Compound; Symmetry; Theory; Speed of sound for longitudinal waves [km s⁻¹]; S-wave velocity VS [km s⁻¹]; Debye characteristic temperature [K]; experimental value
A15 Nb3Ir; -; DFT (PBE); 5.63; 3.01; 384; Debye temperature = 409 K (A15)
cubic RbOs2O6; Fd-3m; LAK; 5.83; 3.41; 459; Debye temperature = 186 K (β-pyrochlore)
CaF2; Fm-3m; vdW-DF2; 6.60; 3.58; 487; longitudinal speed of sound = 6.667 km/s (fluorite, 298 K, Hill average of single-crystal constants, pulse ultrasonic), transverse speed of sound = 3.62 km/s (fluorite), Debye temperature = 470 K (fluorite)
Ti2GeC MAX phase; -; BEEF-vdW; 7.29; 4.38; 606; Debye temperature = 728 K (211 MAX phase, from elastic constants)
Ni; -; r2SCAN+rVV10; 6.35; 3.47; 522; longitudinal speed of sound = 5814 m/s, or 5.814 km/s (polycrystal, hard), transverse speed of sound = 3000 m/s (298 K), Debye temperature = 450 K (face-centered cubic, calorimetric, low-temperature specific heat)
rock-salt HfN; Fm-3m; rVV10; 5.84; 3.28; 469; Debye temperature = 421 K (B1, calorimetric, computed per mole of metal atoms only, low-temperature specific heat)
cubic Ca3Al2Si3O12; Ia-3d; BLYP; 8.93; 5.26; 782; longitudinal speed of sound = 9.31 km/s (grossular, 298 K, Voigt-Reuss-Hill average), transverse speed of sound = 5.43 km/s (grossular, 298 K, Voigt-Reuss-Hill average), Debye temperature = 816 K (single crystal, from elastic constants, mean sound speed from measured single-crystal elastic constants)
chalcopyrite CdSnP2; I-42d; DFT-LDA; 4.74; 2.53; 287; Debye temperature = 264 K (chalcopyrite)